Simulation summary

| compound | space group | case | theory | volume per atom [Å3/atom] | observed |
|---|---|---|---|---|---|
| CdCu₃Mg₂O₆ | P3m1 | - | PBE | 10.3 | - |
| ordered In₀.₇₅Ga₀.₂₅P | R3m | - | PET-OMAD-S (machine-learned potential) | 24.1 | - |
| rock-salt PbTe | Fm-3m | - | PET-OMat-S (machine-learned potential) | 35.5 | volume = 33.60 Å³/atom (diffraction) |
| KLaO₆Sn₂ | P4/mmm | P = 10 GPa | MACE-MPA-0 (machine-learned potential) | 13.0 | - |
| HgZnS2 | R3m | at 4 GPa | PET-MAD-S 1.6+D3(BJ) (machine-learned potential) | 21.1 | - |
| LuS₇ScSi₂ | C2 | P = 8 GPa | r2SCAN | 20.1 | - |
| GeNi₄Pt | P6̄m2 | - | PBEsol | 11.9 | - |
| BeSeTeZn | Pmm2 | - | LDA | 21.4 | - |
| AlCInO | P3m1 | - | PET-OMAD-S (machine-learned potential) | 13.7 | - |
| 10H-SZn | P6₃mc | under biaxial strain of -0.8% in the (0001) plane | r2SCAN | 19.3 | unstrained SZn (10-layer polytype, P63mc): volume = 19.76 Å³/atom (diffraction) |
| Cu₂Ru | Fm3̄m | - | PBEsol | 14.9 | - |
| Bi3SbTe6 | R3m | - | PET-OMat-S+D3(BJ) (machine-learned potential) | 33.4 | - |
| HfS₄Sn | Cmmm | P = 3 GPa | PBEsol | 21.7 | - |
| ferberite (FeO₄W) | P2/c | uniaxial strain ∥ [001]: +1% | PBEsol | 10.8 | unstrained FeO4W (P2/c): volume = 11.66 Å³/atom (diffraction) |
| CsInTi2O6 | I-42m | at 4 GPa | PET-OMat-S (machine-learned potential) | 12.2 | - |
| y-O₇Si₂Y₂ | - | uniaxial strain ∥ [100]: -1% | PBEsol | 12.7 | unstrained O7Si2Y2 (P21/m): volume = 12.79 Å³/atom (diffraction) |